Computed values

With GGA-PBEsol, we obtain for Ga3P2As in Cc (-2% biaxial strain in the (001) plane) an a of 6.611 Å, a cell length b of 11.45 Å, a length of lattice vector c of 6.786 Å, a density ρ of 4.729 g cm⁻³, an average nearest-neighbour interatomic distance of 2.339 Å and a min. Ga–1NN distance of 2.321 Å.
With PBE+U, we obtain for BaGdAuAl3 in Fddd an a of 9.392 Å, a cell length b of 15.99 Å and a length of lattice vector c of 16.21 Å.
With GGA-PBE, we obtain for In2GeSiO7 in Cm (+0.75% biaxial strain in the (100) plane) an a of 6.673 Å, a cell length b of 8.925 Å, a length of lattice vector c of 4.925 Å, a density ρ of 5.136 g cm⁻³, an average nearest-neighbour interatomic distance of 1.778 Å and a min. In–1NN distance of 2.121 Å.
With GGA-PBE, we obtain for HfZr3O8 in I-42m an a of 5.111 Å, a length of lattice vector c of 10.54 Å, a density ρ of 7.000 g cm⁻³ and an average nearest-neighbour interatomic distance of 2.072 Å.
When unstrained ZnS (hexagonal, P63mc) is measured, a = 3.823, c = 6.261 Å (299 K). When unstrained ZnS (wurtzite 2H, P63mc) is measured, the density is 4.09 g/cm³ (X-ray density). With GGA-PBE, we obtain for wurtzite zinc sulfide in P6_3mc (-1.2% biaxial strain in the (0001) plane) an a of 3.800 Å, a length of lattice vector c of 6.351 Å, a density ρ of 4.074 g cm⁻³, an average nearest-neighbour interatomic distance of 2.342 Å, a min. Zn–1NN distance of 2.342 Å and a maximum distance from Zn to its first-shell neighbors of 2.357 Å.
Calculations on ZrMoN2 in P-3m1 (+0.5% biaxial strain in the (0001) plane) with GGA-PBEsol yield an a of 2.948 Å, a length of lattice vector c of 5.781 Å, a density ρ of 8.213 g cm⁻³, an average nearest-neighbour interatomic distance of 2.209 Å, a min. N–1NN distance of 2.184 Å and a maximum distance from N to its first-shell neighbors of 2.283 Å.
Calculations on Zr3TiO8 in I-42m (-2% biaxial strain in the (110) plane) with GGA-PBEsol yield an a of 5.042 Å, a length of lattice vector c of 10.17 Å, a density ρ of 5.779 g cm⁻³, an average nearest-neighbour interatomic distance of 1.976 Å, a min. O–1NN distance of 1.840 Å and a maximum distance from O to its first-shell neighbors of 2.200 Å.
Calculations on SnGeSeS3 in P1 with GGA-PBEsol yield an a of 5.685 Å, a cell length b of 5.787 Å, a length of lattice vector c of 6.229 Å, a density ρ of 3.861 g cm⁻³, an average nearest-neighbour interatomic distance of 2.286 Å and a min. Sn–1NN distance of 2.422 Å.
With r2SCAN+D3(BJ), we obtain for Nb2WMoSe8 in Pmm2 (-0.5% biaxial strain in the (010) plane) an a of 3.360 Å, a cell length b of 12.89 Å, a length of lattice vector c of 5.824 Å, a density ρ of 7.225 g cm⁻³, an average nearest-neighbour interatomic distance of 2.541 Å and a min. Se–1NN distance of 2.522 Å.
When CoFe (wairauite, Pm-3m) at ambient pressure is measured, the density is 8.2 g/cm³. When CoFe (Pm-3m) at ambient pressure is measured, a = 2.856 Å. With GGA-PBEsol, we obtain for B2 CoFe in Pm-3m (at 6 GPa) an a of 2.785 Å, a density ρ of 8.820 g cm⁻³, an average nearest-neighbour interatomic distance of 2.412 Å, a min. Co–1NN distance of 2.412 Å, a maximum distance from Co to its first-shell neighbors of 2.412 Å and a volume strain εV of -2.603 %.
In experiments on AuBr (I41/amd) at ambient pressure, a = 6.94, c = 9.252 Å (diffraction). In experiments on AuBr (phase not stated) at ambient pressure, the density is 7.9 g/cm³. Calculations on gold(I) bromide in I4_1/amd (at 4 GPa) with GGA-PBE yield an a of 6.740 Å, a density ρ of 8.849 g cm⁻³ and a volume strain εV of -20.38 %.
Measurements on AlTaO4 (alumotantite, Pbcn) find a density of 7.47 g/cm³. With GGA-PBE, we obtain for aluminum tantalate in I-4m2 an a of 3.838 Å, a length of lattice vector c of 9.586 Å, a density ρ of 6.394 g cm⁻³, an average nearest-neighbour interatomic distance of 1.951 Å, a min. O–1NN distance of 1.938 Å and a maximum distance from O to its first-shell neighbors of 2.007 Å.
Calculations on MgCd2 in C2/m with GGA-PBEsol yield an a of 11.38 Å, a cell length b of 3.118 Å, a length of lattice vector c of 7.275 Å, a density ρ of 6.708 g cm⁻³, an average nearest-neighbour interatomic distance of 3.022 Å and an interaxial angle β in the conventional cell of 107.1 °.
With GGA-PBEsol, we obtain for Au2Ag3In3 in Pmm2 (-3% uniaxial strain along [100]) an a of 3.051 Å, a cell length b of 9.397 Å, a length of lattice vector c of 5.203 Å, a density ρ of 11.82 g cm⁻³, an average nearest-neighbour interatomic distance of 2.886 Å and a min. In–1NN distance of 2.873 Å.
Calculations on WMoS3Se in P3m1 (-0.8% biaxial strain in the (0001) plane) with PBE+D3(BJ) yield an a of 3.157 Å, a length of lattice vector c of 24.58 Å, a density ρ of 7.121 g cm⁻³, an average nearest-neighbour interatomic distance of 2.421 Å, a min. W–1NN distance of 2.400 Å and a maximum distance from W to its first-shell neighbors of 2.523 Å.
With rev-vdW-DF2, we obtain for AuBiH4 in Cmmm an a of 6.649 Å, a cell length b of 7.428 Å, a length of lattice vector c of 3.162 Å, a density ρ of 8.720 g cm⁻³, an average nearest-neighbour interatomic distance of 1.874 Å and a min. Au–1NN distance of 1.721 Å.
With GGA-PBEsol, we obtain for BaCaNI in Pmm2 (at 4 GPa) an a of 3.786 Å, a cell length b of 3.981 Å, a length of lattice vector c of 7.732 Å, a density ρ of 4.536 g cm⁻³, an average nearest-neighbour interatomic distance of 2.500 Å and a min. N–1NN distance of 2.249 Å.
Calculations on SnCSi6 in P-42m (-1.5% biaxial strain in the (001) plane) with GGA-PBE yield an a of 5.297 Å, a length of lattice vector c of 5.322 Å, a density ρ of 3.327 g cm⁻³, an average nearest-neighbour interatomic distance of 2.163 Å, a min. Si–1NN distance of 2.016 Å and a maximum distance from Si to its first-shell neighbors of 2.364 Å.
Calculations on PdNi3Si4 in Pm with GGA-PBEsol yield an a of 5.244 Å, a cell length b of 3.355 Å, a length of lattice vector c of 5.692 Å, a density ρ of 6.547 g cm⁻³, an average nearest-neighbour interatomic distance of 2.297 Å and an interaxial angle β in the conventional cell of 90.27 °.
Calculations on Sn2GeSiO8 in C2 with GGA-PBEsol yield an a of 7.040 Å, a cell length b of 7.028 Å, a length of lattice vector c of 7.669 Å, a density ρ of 4.081 g cm⁻³, an average nearest-neighbour interatomic distance of 1.741 Å and an interaxial angle β in the conventional cell of 90.37 °.
Measurements on MnPt3 (Pm-3m) find a = 3.897 Å (diffraction). With GGA-PBEsol, we obtain for L12 MnPt3 in Pm-3m an a of 3.873 Å, a density ρ of 18.30 g cm⁻³ and an average nearest-neighbour interatomic distance of 2.739 Å.
Calculations on GaAlP2 in Cm (+3% biaxial strain in the (010) plane) with GGA-PBE yield an a of 20.77 Å, a cell length b of 3.830 Å, a length of lattice vector c of 6.580 Å, a density ρ of 3.020 g cm⁻³, an average nearest-neighbour interatomic distance of 2.402 Å and a min. Ga–1NN distance of 2.404 Å.
In the lab, unstrained Ni5Al3 (Cmmm) shows a density of 6.7 g/cm³. Calculations on Ni5Al3 in Cmmm (-3% biaxial strain in the (001) plane) with GGA-PBEsol yield an a of 6.383 Å, a cell length b of 7.167 Å, a length of lattice vector c of 3.827 Å, a density ρ of 7.101 g cm⁻³, an average nearest-neighbour interatomic distance of 2.383 Å and a min. Ni–1NN distance of 2.368 Å.
With PBE+D3(BJ), we obtain for HfSn3S7Se in P3m1 (at 1.5 GPa) an a of 3.648 Å, a length of lattice vector c of 22.63 Å, a density ρ of 5.336 g cm⁻³, an average nearest-neighbour interatomic distance of 2.574 Å, a min. Sn–1NN distance of 2.571 Å and a maximum distance from Sn to its first-shell neighbors of 2.671 Å.
With GGA-PBEsol, we obtain for Ga2AlN3 in Cm (+1.5% biaxial strain in the (100) plane) an a of 11.52 Å, a cell length b of 3.205 Å, a length of lattice vector c of 7.606 Å, a density ρ of 5.118 g cm⁻³, an average nearest-neighbour interatomic distance of 1.926 Å and a min. Ga–1NN distance of 1.943 Å.
Calculations on PdAuSn8 in C222 (-2% biaxial strain in the (001) plane) with GGA-PBE yield an a of 6.446 Å, a cell length b of 11.46 Å, a length of lattice vector c of 6.718 Å, a density ρ of 8.385 g cm⁻³, an average nearest-neighbour interatomic distance of 2.825 Å and a min. Sn–1NN distance of 2.816 Å.
With PBE+U, we obtain for LaSm3Fe4O12 in Pm an a of 5.461 Å, a cell length b of 7.818 Å, a length of lattice vector c of 5.667 Å and an interaxial angle β in the conventional cell of 90.10 °.
Measurements on FeGe (P6/mmm) find a = 5.002, c = 4.055 Å. With GGA-PBEsol, we obtain for kagome iron germanide (no spin) an a of 4.944 Å, a length of lattice vector c of 3.880 Å, a density ρ of 7.792 g cm⁻³ and an average nearest-neighbour interatomic distance of 2.419 Å.
As measured, unstrained Mg2Ni3P (R-3m) has a = 4.971, c = 10.961 Å (X-ray diffraction). Calculations on Mg2Ni3P in R-3m (+1% uniaxial strain along [0001]) with GGA-PBE yield an a of 4.976 Å, a length of lattice vector c of 10.96 Å, a density ρ of 5.419 g cm⁻³, an average nearest-neighbour interatomic distance of 2.446 Å, a min. P–1NN distance of 2.324 Å and a maximum distance from P to its first-shell neighbors of 2.324 Å.
When TaSe2 (2H, P63/mmc) at ambient pressure is measured, the density is 8.669 g/cm³. When TaSe2 (P63/mmc) at ambient pressure is measured, a = 3.43, c = 12.71 Å (powder X-ray diffraction). With PBE+D3(BJ), we obtain for tantalum diselenide in P6_3/mmc (at 2 GPa) an a of 3.400 Å, a length of lattice vector c of 12.39 Å, a density ρ of 9.077 g cm⁻³, an average nearest-neighbour interatomic distance of 2.586 Å, a min. Ta–1NN distance of 2.586 Å and a maximum distance from Ta to its first-shell neighbors of 2.586 Å.
Calculations on RuCo2NiSi8 in P2/m with GGA-PBE yield an a of 6.701 Å, a cell length b of 3.831 Å, a length of lattice vector c of 6.715 Å, a density ρ of 5.147 g cm⁻³, an average nearest-neighbour interatomic distance of 2.327 Å and an interaxial angle β in the conventional cell of 109.9 °.
With GGA-PBEsol, we obtain for a sheet of SnNb2S6 an a of 3.193 Å, a cell length b of 19.94 Å, an average nearest-neighbour interatomic distance of 2.492 Å and an out-of-plane distance between the outermost atoms of 3.820 Å.